formula; space group; system; functional; remark; result; measured
Pd5NiGe3; Amm2; -2.4% biaxial strain in the (001) plane, other dimensions held; BLYP; -; DOS near E_F (about ±0.2 eV) 0.226 states/eV per atom; -
PNbSb₂O₁₀; Pm, #6; -; SevenNet-l3i5 (machine-learned potential); -; cell volume per atom 14.5 Å^3/atom; -
alpha-calcium fluoride; -; (001) biaxial strain, ε = -2%; PBE+D3(BJ); -; "strain energy per atom 6.503 meV atom⁻¹; mean in-plane stress σ_∥ (positive = tensile) -3.841 GPa"; -
Fe₃PtCo₄; P4/mmm, #123; -; EAM (force field); -; incompressibility 216 GPa; -
ZrSiGe₂S₈; Immm, #71; -; MACE-MPA-0 (machine-learned potential); -; frequency of the lowest Γ-point optical mode (negative values denote imaginary frequencies) -217.7 cm-1; -
L12 ScAl3; Pm-3m; -; DFT-PBE; -; cell volume per atom 17.3 Å^3/atom; -
CsRbSnCl₆; F4̄3m, #216; -; PET-OMat-S (machine-learned potential); without LO-TO splitting; highest-frequency Γ mode without LO–TO splitting 282 cm-1; -
CuPt-ordered GaAlAs₂; R3m, #160; -; DFT-PBE; -; calculated E_g^dir 0.668 eV; -
Hf2TiNb4N7; Imm2; -; DFT-PBEsol; -; largest Hf–ligand distance in the first coordination shell 2.196 Å; -
TaTiRu₂; P4/mmm, #123; under +4.5% shear between [110] and [001]; rSCAN; doubtful; DOS near E_F (about ±0.2 eV) 0.812 states/eV per atom; -
zinc-blende cuprous chloride; F4̄3m, #216; -; DFT-HSE06; -; calculated E_g^dir 2.348 eV; band gap = 3.4 eV
AgAl; P6̄m2, #187; -; DFT-PBEsol; -; cell volume per atom 16.2 Å^3/atom; AgAl (R-3m): volume = 17.18 Å³/atom (diffraction)